compound & symmetry & method & result & experiment \\
\hline
ordered ReO3-type FeZrF$_6$ & - & DFT (PBE) & volume 17.3 A^3/atom & - \\
KFeP & P6$_3$/mmc & r2SCAN meta-GGA & enthalpy of formation -0.29 eV/atom & - \\
ZrTiSi & I4/mmm & r2SCAN meta-GGA & net magnetic moment μ 0.00 μ_B/atom & - \\
Ruddlesden-Popper K$_3$Mn$_2$F$_7$ & - & r2SCAN meta-GGA & net magnetic moment μ 0.00 μ_B/atom & - \\
Mg2Si & Pnma & LAK & volume 19.2 A^3/atom & Mg2Si (Fm-3m): volume 21.22 Å³/atom (diffraction) \\
Np$_3$Ir$_3$Ga$_8$ & Imm2 & r2SCAN meta-GGA & computed bandgap 0.00 eV & - \\
NbVF6 & P21/c & r2SCAN+rVV10 & density 3.87 g/cm3; E$_{coh}$ 5.33 eV/atom & - \\
Ca$_2$BeP$_2$ & Ibam & r2SCAN+rVV10 & density 2.52 g/cm3; E$_{compound}$ − E$_{competing}$ phases -52 meV/atom; E$_{coh}$ 4.24 eV/atom & - \\
Zr2Ta2WC5 & P63/mmc & r2SCAN meta-GGA & volume 11.6 A^3/atom & - \\
NiS3 & Im-3 & r2SCAN+rVV10 & density 3.85 g/cm3; E$_{compound}$ − E$_{competing}$ phases 158 meV/atom; E$_{coh}$ 3.72 eV/atom; total DOS at the Fermi energy 0.47 per eV per atom & - \\
LaYOs$_4$B$_4$ & F222 & r2SCAN meta-GGA & net magnetic moment μ 0.00 μ_B/atom & - \\
CsRbTc2I6 & Fm-3m & r2SCAN+rVV10 & max. atomic moment 3.62 Bohr magnetons; spontaneous magnetization 0.00 T; energy of the lowest non-ferromagnetic order relative to the ferromagnetic state -261 meV per magnetic atom & - \\